DFT results

formula, symmetry, case, functional, result, experimental value
Mg3Cd5S8 (magnesium cadmium sulfide), R3m, -, DFT-r2SCAN, unit cell dimension a 4.100 Å; length of lattice vector c 80.31 Å; ρ 3.799 g/cc; ⟨d_NN⟩ 2.489 Å, -
intermetallic TiW2Mn, P4/nmm, +1.2% biaxial strain parallel to (001), DFT-r2SCAN, unit cell dimension a 4.397 Å; length of lattice vector c 6.121 Å; ρ 13.20 g/cc; ⟨d_NN⟩ 2.648 Å; shortest W–neighbor distance in the first coordination shell 2.657 Å; largest W–ligand distance in the first coordination shell 3.208 Å, -
Zn2GaPN4, I-4, -, DFT-PBEsol, unit cell dimension a 4.461 Å; length of lattice vector c 8.494 Å; ρ 5.648 g/cc; ⟨d_NN⟩ 1.787 Å, -
IAtCl2, P-1, pressure: 0.5 GPa, HSE06+D3, unit cell dimension a 5.449 Å; b-axis length 5.863 Å; length of lattice vector c 9.413 Å; ρ 4.695 g/cc; ⟨d_NN⟩ 2.560 Å; shortest I–neighbor distance in the first coordination shell 2.431 Å, -
intermetallic Ba5SrLa2In8, I4/mmm, -, DFT-r2SCAN, unit cell dimension a 5.885 Å; length of lattice vector c 33.29 Å; ρ 5.675 g/cc; ⟨d_NN⟩ 3.539 Å; shortest Ba–neighbor distance in the first coordination shell 3.564 Å; largest Ba–ligand distance in the first coordination shell 4.323 Å, -
HgGaCl4 (mercury gallium chloride), P-1, -1.2% uniaxial strain parallel to [100], HSE06+D3, unit cell dimension a 6.467 Å; b-axis length 6.727 Å; length of lattice vector c 9.455 Å; ρ 3.906 g/cc; ⟨d_NN⟩ 2.238 Å; shortest Hg–neighbor distance in the first coordination shell 2.506 Å, -
BaLa2MnS5 (barium lanthanum manganese sulfide), I4/mcm, spin-paired calculation, DFT-r2SCAN, unit cell dimension a 7.926 Å; length of lattice vector c 13.50 Å; ρ 4.937 g/cc; ⟨d_NN⟩ 2.552 Å, "BaLa2MnS5 (I4/mcm): a = 7.997, c = 13.854 Å (diffraction)"
PdFe5B2 (palladium iron boride), Immm, ferromagnetically ordered, DFT-PBEsol, unit cell dimension a 2.856 Å; b-axis length 5.337 Å; length of lattice vector c 10.74 Å; ρ 8.262 g/cc; ⟨d_NN⟩ 2.100 Å, -
Ti2GaC MAX phase, -, +3% biaxial strain parallel to (11-20), DFT-r2SCAN, unit cell dimension a 3.132 Å; length of lattice vector c 13.76 Å; ρ 5.147 g/cc; ⟨d_NN⟩ 2.311 Å; shortest C–neighbor distance in the first coordination shell 2.115 Å; largest C–ligand distance in the first coordination shell 2.158 Å, "unstrained Ti2GaC (MAX phase, P63/mmc): a = 3.07, c = 13.52 Å"
Hf2VS6, R-3, -, r2SCAN+D3(BJ), unit cell dimension a 6.088 Å; length of lattice vector c 17.27 Å; ρ 5.393 g/cc; ⟨d_NN⟩ 2.432 Å; shortest Hf–neighbor distance in the first coordination shell 2.516 Å; largest Hf–ligand distance in the first coordination shell 2.518 Å, -
C12H10Cl2ZnN2O4, P-1, +3% uniaxial strain along [100], HSE06+D3, unit cell dimension a 3.713 Å; b-axis length 6.536 Å; length of lattice vector c 13.94 Å; ρ 1.920 g/cc; ⟨d_NN⟩ 1.254 Å; shortest O–neighbor distance in the first coordination shell 1.015 Å, -
HfNbCoSi2 (hafnium niobium cobalt silicide), C2/m, +3% biaxial strain parallel to (010), DFT-r2SCAN, unit cell dimension a 9.912 Å; b-axis length 3.704 Å; length of lattice vector c 9.466 Å; ρ 8.479 g/cc; ⟨d_NN⟩ 2.419 Å; shortest Si–neighbor distance in the first coordination shell 2.203 Å, -
C16H8N2, P-1, -, HSE06+D3, unit cell dimension a 3.879 Å; b-axis length 8.376 Å; length of lattice vector c 9.052 Å; ρ 1.383 g/cc; ⟨d_NN⟩ 1.168 Å; shortest N–neighbor distance in the first coordination shell 1.157 Å, "a = 3.798, b = 8.391, c = 9.099 Å (103 K, X-ray diffraction, on the paper's own axes)"
U2Ni2In, P4/mbm, -, DFT-PBEsol, unit cell dimension a 7.445 Å; length of lattice vector c 3.287 Å; ρ 12.91 g/cc; ⟨d_NN⟩ 2.737 Å; shortest U–neighbor distance in the first coordination shell 2.692 Å; largest U–ligand distance in the first coordination shell 2.772 Å, a = 7.374 Å (X-ray diffraction)
CaLaY2Te4 (calcium lanthanum yttrium telluride), P2/m, -, DFT-r2SCAN, unit cell dimension a 7.715 Å; b-axis length 4.431 Å; length of lattice vector c 7.725 Å; ρ 5.777 g/cc; ⟨d_NN⟩ 3.112 Å, -
C2H6Zn, P21/c, at 3 GPa, HSE06+D3, unit cell dimension a 3.652 Å; b-axis length 6.529 Å; length of lattice vector c 6.932 Å; ρ 2.186 g/cc; ⟨d_NN⟩ 1.183 Å; shortest C–neighbor distance in the first coordination shell 1.089 Å, "C2H6Zn (P21/c): a = 7.457 Å (single crystal, 150 K, single-crystal X-ray diffraction, on the paper's own axes)"